Calculated properties

Experimentally, unstrained KNiP3O9 (R3) has a volume of 14.58 Å³/atom (diffraction). When rhombohedral KNiP$_3$O$_9$ (R3) (+1.5% isotropic strain within the (11$\bar{2}$0) plane) is calculated with CHGNet 0.3.0 (machine-learned potential), the volume is 16 Å^3/atom. When rhombohedral PdCo (R$\bar{3}$m) is calculated with MACE-MPA-0 (machine-learned potential) (remark: not the ground state), the volume is 13 Å^3/atom. When TaNb2Se6 (C2/m) is calculated with PBE+D3(BJ), the volume is 21 Å^3/atom. When trigonal BaCa$_2$Sb$_2$ (P$\bar{3}$m1) is calculated with PET-OMat-S (machine-learned potential), the volume is 40 Å^3/atom. When monoclinic LaYNb$_2$O$_8$ (C2) (under uniaxial strain of -0.5% in the [010] direction) is calculated with GGA-PBE, the volume is 13 Å^3/atom. In the lab, unstrained K5AuAs2 (P63/mmc) shows a volume of 34.15 Å³/atom (diffraction). We ran CHGNet 0.3.0 (machine-learned potential) on hexagonal K$_5$AuAs$_2$ (P6$_3$/mmc) (+0.8% isotropic strain within the (10$\bar{1}$0) plane) and found that its volume is 35 Å^3/atom. Measurements on NaF (Fm-3m) find a volume of 12.44 Å³/atom (303 K, diffraction). We ran PET-MAD-S 1.6 (machine-learned potential) on B2 sodium fluoride and found that its volume is 11 Å^3/atom. When monoclinic InGa$_5$P$_3$As$_3$ (Cm) (-0.75% isotropic strain within the (001) plane) is calculated with PET-OMat-S (machine-learned potential), the volume is 23 Å^3/atom. Experimentally, unstrained YNi2Si2 (I4/mmm) has a volume of 14.97 Å³/atom (diffraction). When tetragonal YNi$_2$Si$_2$ (I4/mmm) (under uniaxial strain of +0.8% in the [100] direction) is calculated with PET-OMat-S (machine-learned potential), the volume is 15 Å^3/atom. We ran SevenNet-0 (machine-learned potential) on AuInAl (F-43m) and found that its volume is 22 Å^3/atom. When BaAlSi (P-6m2) (-1% biaxial strain in the (0001) plane) is calculated with AM05, the volume is 27 Å^3/atom. When monoclinic Mo$_4$SSe$_6$Te (Pm) (under uniaxial strain of +3% in the [010] direction) is calculated with GFN1-xTB (tight binding) (remark: doubtful: it relaxed to a cell whose proportions differ from the given one's by over 8%), the volume is 20 Å^3/atom. We ran GGA-PBEsol on tetragonal AlGaP$_2$ (P4/mmm) and found that its volume is 16 Å^3/atom. We ran GGA-PBEsol on orthorhombic WAl (Cmcm) and found that its volume is 15 Å^3/atom. In the lab, InP (F-43m) shows a volume of 25.27 Å³/atom (diffraction). We ran PET-OMat-S (machine-learned potential) on WZ indium phosphide and found that its volume is 26 Å^3/atom. Measurements on SiO2 (P213) find a volume of 15.29 Å³/atom (diffraction). When cubic silica (P2$_1$3) is calculated with r²SCAN+rVV10, the volume is 14 Å^3/atom. We ran RPBE on rhombohedral MgZnSe$_2$ (R3m) and found that its volume is 27 Å^3/atom. When orthorhombic lanthanum diantimonide (Cmce) (-2.4% isotropic strain within the (001) plane) is calculated with GGA-PBEsol, the volume is 29 Å^3/atom. When Sb4S3Te3 (C2/m) is calculated with PBE+D3(BJ), the volume is 28 Å^3/atom. We ran PET-OMat-S (machine-learned potential) on Ti3TaSi8 (Cm) and found that its volume is 15 Å^3/atom. Measurements on SiC (P3m1) find a volume of 10.34 Å³/atom (diffraction). When 21R-silicon carbide is calculated with Tersoff (force field), the volume is 10 Å^3/atom. We ran GGA-PBE on hexagonal ZrTiInN (P$\bar{6}$m2) (-2.25% isotropic strain within the (0001) plane) and found that its volume is 16 Å^3/atom. As measured, InN (P63mc) has a volume of 15.39 Å³/atom (diffraction). When hexagonal indium nitride (P$\bar{6}$m2) is calculated with r²SCAN, the volume is 13 Å^3/atom. We ran GGA-PBEsol on Mg4Se3Te (Cm) (-3% biaxial strain in the (001) plane) and found that its volume is 27 Å^3/atom. When Hf2SnGeO8 (Immm) (at 10 GPa) is calculated with MACE-MPA-0 (machine-learned potential), the volume is 11 Å^3/atom. We ran PBE+U on orthorhombic Sc$_3$MnO$_6$ (Cmc2$_1$) and found that its volume is 11 Å^3/atom. We ran Stillinger-Weber (force field) on trigonal Cd$_3$Zn$_3$S$_4$Se$_2$ (P3m1) and found that its volume is 23 Å^3/atom. We ran r²SCAN+D3(BJ) on trigonal Nb$_3$MoS$_7$Se (P3m1) and found that its volume is 19 Å^3/atom. We ran GGA-PBEsol on rhombohedral SrAl$_2$TiO$_6$ (R32) and found that its volume is 10 Å^3/atom. When trigonal Cd$_2$SeTe (P3m1) (+1.5% isotropic strain within the (0001) plane) is calculated with bond-order (force field), the volume is 31 Å^3/atom. We ran PBE+U on AgCoSiO4 (C2221) and found that its volume is 15 Å^3/atom. We ran GGA-PBEsol on cubic SnSiO$_3$ (Pm$\bar{3}$m) and found that its volume is 10 Å^3/atom.